First-principles data

r²SCAN run on YRh2Si (space group Cmcm) finished: absorptive part of the interband relative permittivity at 0.5 eV = 45, absorptive part of the interband relative permittivity at 0.75 eV = 34, absorptive part of the interband relative permittivity at 1 eV = 28, absorptive part of the interband relative permittivity at 1.25 eV = 29, absorptive part of the interband relative permittivity at 1.5 eV = 31, absorptive part of the interband relative permittivity at 2 eV = 24
r²SCAN run on orthorhombic scandium oxide (space group Pna2₁, no. 33) finished: E(VB) − E(VB−1) = 0.00 eV
r2SCAN+rVV10 run on monoclinic LaNaBr₄ (space group P2/c, no. 13) finished: computed E_gap = 4.01 eV
r²SCAN run on rhombohedral Cu₂Rh₇La₃ (space group R-3m, no. 166) finished: ρ × λ (worst axis) = 41.2 ×10⁻¹⁶ Ω m²
r2SCAN+rVV10 run on C14H10O8 (space group C2/c) finished: effective electron mass at 3° to the a direction = 2.8 m₀, electron effective mass along the b axis = 9.8 m₀, me* at 3° from the ab-plane normal = 18 m₀
r2SCAN+U run on Li2Ni3GaO8 (space group C2/m) finished: hull distance = 13 meV atom⁻¹, mass per unit volume = 4.90 g/cm3
r²SCAN run on orthorhombic SnZn₃Ca₂ (space group Fmmm, no. 69) finished: reflectivity at 450 nm = 48 %, reflectivity at 550 nm = 61 %, reflectivity at 633 nm = 65 %, reflectivity at 650 nm = 65 %
r²SCAN run on orthorhombic AlAu₃V₁₂ (space group Pmmm, no. 47) finished: maximum integrated spin magnetization within an atomic sphere = 1.22 μB, average spin splitting within 1 eV below the valence band maximum = 0.026 eV, mean spin-splitting energy over the first 1 eV of the unoccupied bands = 0.035 eV, max. current spin polarization P_max = 6 %
HSE run on tetragonal CoSrNa₂O₄ (space group I-4, no. 82) finished: computed minimum direct energy gap = 2.70 eV
r2SCAN+rVV10 run on orthorhombic UAuKTe₃ (space group Cmcm, no. 63) finished: electron effective mass along the c axis = 1.4 m₀, electron effective mass along [100] = 1.8 m₀, electron effective mass along the b axis = 17 m₀
r²SCAN run on monoclinic NbHf₂Ca₃N₆ (space group C2/m, no. 12) finished: small-sphere absorption in water over the 400–700 nm range = 5.2 μm²/μm³, small-sphere absorption in water over the 700–1350 nm range = 18 μm²/μm³
HSE run on triclinic TaMnMg₂O₆ (space group P1, no. 1) finished: computed minimum direct energy gap = 2.74 eV, computed electronic band gap Eg with SOC included = 2.56 eV
r²SCAN run on tetragonal AlNi₁₅Sb₄ (space group P4/mmm, no. 123) finished: volume = 12.2 A^3/atom
r²SCAN run on orthorhombic zinc oxide (space group Pbca, no. 61) finished: c-axis hole mass mh,c = 0.68 m₀, hole mass along the b-axis = 1.9 m₀, hole eff. mass (a direction) = 2.9 m₀; vs lab value: ZnO (P63mc): hole mass 0.59 m_e (in the basal plane, polaron mass); ZnO (wurtzite, P63mc): hole mass 0.59 m_e (along c, 300 K)
r²SCAN run on monoclinic HfLaBa₂O₆ (space group C2/m, no. 12) finished: Hf 5d orbital occupancy per atom = 1.8, centroid of the occupied Hf 5d PDOS (EF = 0) = -2.37 eV, O 2p orbital occupancy per atom = 5.0, centroid of the occupied O 2p PDOS (EF = 0) = -1.38 eV
r2SCAN+U run on A-site-ordered perovskite Mn₄Cu₃GdO₁₂ (remark: metallic, and in good metals electrons carry most of the heat) finished: bulk/shear modulus ratio = 2.03, P-wave velocity VP = 7.42 km/s, shear wave velocity = 4.05 km/s, mean sound velocity vm = 4.52 km/s, Debye temperature TD = 633 K, minimum lattice thermal conductivity = 1.9 W/m·K
r²SCAN run on ψ-In₂Au₃ finished: width of the hyperbolic region = 0.00 eV, mean interband ε″ (800–2500 nm) = 42
r²SCAN run on Mo₆BaSe₈ Chevrel phase finished: DOS at the Fermi level = 0.54 per eV per atom
r²SCAN run on orthorhombic BaNO₃Cl (space group Pnma, no. 62) finished: hole mass along the b-axis = 2.1 m₀, hole eff. mass (a direction) = 15 m₀, c-axis hole mass mh,c = 28 m₀
r²SCAN run on ScTi2Pd8 (space group C2/m) finished: mean Bader atomic volume of scandium = 10.0 Å^3, mean Bader atomic volume of titanium = 9.5 Å^3, mean Bader atomic volume of palladium = 17.5 Å^3
r²SCAN run on tetragonal AgRh₅Ca₂Si₂ (space group P4/mbm, no. 127) finished: Drude plasma energy ħΩ_p = 3.92 eV, square root of the mean-square Fermi velocity = 4.52 ×10⁵ m/s, product of electrical resistivity ρ and carrier mean free path λ = 15.6 ×10⁻¹⁶ Ω m², ωp,min = 2.85 eV, largest principal value of ωp = 5.45 eV, product of bulk resistivity and mean free path (ρ0λ) along the optimal axis = 8.49 ×10⁻¹⁶ Ω m²
r²SCAN run on orthorhombic AlSrNaF₆ (space group Pna2₁, no. 33) finished: volume = 12.5 A^3/atom; vs lab value: volume 12.72 Å³/atom (diffraction)
HSE run on Cs3Ho2TmSe6 (space group C2/m) (remark: 4f levels left out) finished: computed minimum direct energy gap = 3.06 eV
r²SCAN run on cubic PtCa₆O₈ (space group Fm-3m, no. 225) finished: pressure coefficient of the band gap dE_g/dP = 6.1 meV/GPa, computed volume deformation potential of the band gap aV = -0.69 eV, computed aV (lowest direct gap) = -0.69 eV, bulk modulus B = 113 GPa